| compound | symmetry | case | theory | remark | result | experiment |
|---|---|---|---|---|---|---|
| Rh2Pd7 | No. 162 | Vac_Rh^× defect, 27-atom supercell | r2SCAN | - | density of states N(E) averaged over approximately E_F ± 0.4 eV 1.670 states/eV per atom | - |
| Pb3CdSeTe3 | No. 38 | (010)-oriented surface, thickness t = 22.0 Å | r2SCAN | - | E_vac − E_VBM 4.72 eV | - |
| CuGe | No. 194 | (10-10)-oriented surface, thickness t = 13.1 Å | PET-OMAD-S (machine-learned potential) | - | surface formation energy 0.97 J m-2 | - |
| RuRh2Co2Al5 | No. 8 | (010)-oriented surface, thickness t = 8.2 Å | r2SCAN+rVV10 | - | density of states N(E) averaged over approximately E_F ± 0.2 eV 0.541 states/eV per atom | - |
| MoVS3Se | No. 156 | Va_Mo^× defect (next to 3 S and 3 Se), 36-atom supercell | PBEsol+DMFT | - | largest lasting magnetic moment of any d shell in the paramagnetic regime 0.509 μ_B; largest unscreened (instantaneous) d-shell local moment 1.832 μ_B | - |
| ordered Hg0.25Mg0.75Te | No. 25 | - | PBEsol | - | electron effective mass m* 0.14 mₑ | - |
| GaAl3As2Sb2 | No. 156 | (11-20)-oriented surface, thickness t = 4.2 Å | MS1 | - | E_vac − E_VBM 5.58 eV | - |
| ordered PbS0.6Se0.4 | No. 12 | - | LDA | - | calculated band gap 0.24 eV | - |
| Sr2Ir3AuGa4 | No. 21 | Ge_Ga defect (site 1 of 3), 1 of 12 replaced | PBEsol | - | density of states N(E) averaged over approximately E_F ± 0.4 eV 0.488 states/eV per atom | - |
| Sr2ZrTiO6 | No. 87 | (100)-oriented surface, thickness t = 5.6 Å | r2SCAN | - | calculated band gap 4.03 eV | - |
| Tl2Se3 | No. 2 | S_Se defect (site 2 of 2), 1 of 18 replaced | DD-RSH-CAM | - | calculated width of the largest electronic gap close to E_F 0.921 eV; calculated occupied-unoccupied gap 0.921 eV | - |
| Ni6In2C | No. 225 | (111)-oriented surface, thickness t = 4.3 Å | r2SCAN+rVV10 | - | surface formation energy 1.75 J m-2 | - |
| HfNb2C3 | P-3m1 | (10-10) surface, 5.5 Å film | MS-PBEl | - | density of states N(E) averaged over approximately E_F ± 0.2 eV 0.604 states/eV per atom | - |
| Ti2ZnN | No. 63 | (001)-oriented surface, thickness t = 6.2 Å | MS-B86bl | - | calculated band gap 0.00 eV | - |
| ZrSn2S2Se4 | - | P_Se defect (site 4 of 4) in a sheet, 1 of 12 replaced | HSE06 | doubtful: the k-mesh, or the interpolation on it, may be too coarse | WF 6.37 eV | - |
| galena (PbS) | - | - | GW (G0W0 from r2SCAN) | - | calculated width of the largest electronic gap close to E_F 0.797 eV; calculated occupied-unoccupied gap 0.797 eV | band gap 0.41 eV (powder, diffuse reflectance) |